GGA-PBE gives the (11-20) surface plane of Pb$_{5}$S$_{4}$Te (R-3m) (d$_{slab}$ = 6.5 Å) a mean distance to the closest neighbouring atom of 2.771 Å, a slab thickness d between the centres of the outermost atoms of 4.712 Å and a minimum nearest-neighbour distance of 2.611 Å. PW91 predicts that the (110) surface of L10 AuAg (P4/mmm) (6.2 Å film) has a γ$_{surf}$ of 1.14 J m⁻². GGA-PBEsol predicts that neutral antisite Si on the C sublattice (site 5 of 6) in SnSi$_{5}$C$_{6}$ (P3m1) (48 atoms per supercell) has a calculated gap between the highest occupied and lowest unoccupied levels of 0.177 eV. r2SCAN+SOC predicts that the (10-11) surface of PdIr (R-3m) (7.1 Å film) (remark: doubtful: it includes the strain energy of another functional's geometry) has a γ$_{surf}$ of 2.09 J m⁻². RPBE predicts that Sb$_{4}$SeS$_{3}$I$_{4}$ (Pm) (remark: doubtful: it includes the strain energy of another functional's geometry) has an enthalpy of mixing ΔH$_{mix}$ from the P21/m end members SbSI and SbSeI of 1.318 meV atom⁻¹. GGA-PBEsol predicts that HfNi$_{4}$As$_{2}$ (P4$_{2}$/mnm) has a DOS within ~0.4 eV of E$_{F}$ of 0.692 states/eV per atom. GGA-PBEsol gives the (100) surface of CrB-type YGe (Cmcm) (8.6 Å film) a DOS within ~0.2 eV of E$_{F}$ of 0.913 states/eV per atom. rSCAN gives TaW3 (Fm-3m) a DOS within ~0.4 eV of E$_{F}$ of 0.373 states/eV per atom and an enthalpy of mixing ΔH$_{mix}$ with respect to pure Im-3m tantalum and Im-3m tungsten of -92.89 meV atom⁻¹. GGA-PBE predicts that Cr$_{4}$MoW$_{3}$N$_{8}$ (P-3m1) (remark: doubtful) has a DOS within ~0.4 eV of E$_{F}$ of 0.675 states/eV per atom. GGA-PBE predicts that Ta$_{3}$Nb$_{3}$PN$_{5}$ (C2) has a crystal density of 10.80 g/cm3, a mean distance to the closest neighbouring atom of 2.222 Å, a lattice parameter a of 4.226 Å, a b-axis lattice constant of 10.57 Å, a lattice constant c of 6.650 Å and a ∠(a, c) of the conventional cell of 107.3 deg. GGA-PBEsol gives Si5GeN8 (I-4) a static ε$_{r}$ of 9.8. WC predicts that the (110) surface plane of full-Heusler LiPd$_{2}$Ge (d$_{slab}$ = 6.4 Å) has a work function of 4.07 eV. PET-OMat-S (machine-learned potential) gives a neutral H interstitial in rutile-type silica (24-atom simulation cell, Si-rich chemical potentials) a defect formation energy of 2.76 eV. GGA-PBE gives Pb substituting for Al in B2 NiAl (Pm-3m) (1 in 16) a substitution energy E$_{sub}$ of 3.06 eV. HSE03 predicts that the (11-20) surface plane of PbCdSSe (R3m) (d$_{slab}$ = 6.1 Å) has a calculated E$_{g}$ of 2.56 eV. HSE06 gives the (0001) surface of beta-Si3N4 (P63/m) (4.4 Å film) a calculated E$_{g}$ of 2.46 eV. When bulk Si3N4 (amorphous) is measured, the band gap is 5.0 eV (stoichiometric). GGA-PBE gives La$_{2}$Pd$_{3}$PtGa$_{3}$Al$_{3}$ (P3m1) a DOS within ~0.4 eV of E$_{F}$ of 0.419 states/eV per atom. MACE-MPA-0 (machine-learned potential) predicts that the (001) surface plane of pyrite-type gold diantimonide (d$_{slab}$ = 6.7 Å) has a γ$_{surf}$ of 0.36 J m⁻². SevenNet-l3i5+D3(BJ) (machine-learned potential) gives AgAsO$_{2}$ (C2) a mean atomic volume of 16.2 A^3/atom. SCAN gives indium monotelluride (P-6m2) a directional harmonic mean hole mass ⟨1/m$_{h}$*⟩⁻¹ of 0.148 mₑ. Experiment gives InTe (tetragonal, I4/mcm) a hole mass of 0.26 m_e. rev-vdW-DF2 gives Mg substituting for Si (next to 3 C) in Si$_{3}$C (R3m) (substituted fraction x = 1/21) (remark: doubtful: it includes the strain energy of another functional's geometry) a substitution energy E$_{sub}$ of -0.93 eV. GGA-PBE predicts that MgZnScAl3O8 (R3m) (remark: doubtful: it includes the strain energy of another functional's geometry) has an enthalpy of mixing ΔH$_{mix}$ from the F-43m end members MgZnAl$_{4}$O$_{8}$ and MgZnSc$_{4}$O$_{8}$ of 33.55 meV atom⁻¹. HSE06@PBE gives B$_{2}$CSe (R3m) a calculated E$_{g}$ of 1.32 eV. r²SCAN gives neutral antisite Sn on the Cd sublattice in BaCdSnH$_{2}$ (P3m1) (40 atoms per supercell) a DOS within ~0.4 eV of E$_{F}$ of 0.127 states/eV per atom. PBE+D3(BJ) gives 3R-MoSSe a lattice parameter a of 3.216 Å, a lattice constant c of 18.43 Å, a crystal density of 6.246 g/cm3, a mean distance to the closest neighbouring atom of 2.444 Å and a mean interlayer d-spacing of 6.145 Å. PBE+D3 gives the (111) surface of Cu (Fm-3m) (12.6 Å film) a DOS within ~0.2 eV of E$_{F}$ of 0.313 states/eV per atom. SevenNet-0+D3(BJ) (machine-learned potential) gives ScBiAl$_{2}$O$_{6}$ (P4$_{2}$/mcm) a maximum phonon frequency at Γ (simulation cell) of 779.9 1/cm. PBE+D3(BJ) gives In5P3As2 (I-4m2) a calculated E$_{g}$^dir of 0.226 eV. Measurements on In5P3As2 (alloy, F-43m) find a band gap of 0.93 eV (film, 4 K, photoluminescence). GGA-PBE gives the (100) surface plane of Ga$_{2}$AlSb$_{3}$ (Imm2) (d$_{slab}$ = 6.6 Å) a γ$_{surf}$ of 0.50 J m⁻². PBE+D3(BJ) predicts that a nanosheet of antimony phosphate (P2$_{1}$/m) (1-layer) has an electron affinity of 2.32 eV. PET-OMat-S (machine-learned potential) predicts that ZrTaIr$_{2}$Si$_{2}$ (Pmn2$_{1}$) (remark: without LO-TO splitting) has an ω$_{max}$(Γ) of 413 1/cm. GGA-PBE gives the (11-20) surface plane of SnSi$_{3}$ (R3m) (slab thickness 8.1 Å, H-passivated) a surface formation energy with respect to the bulk and H$_{2}$ molecules of 0.098 J m⁻².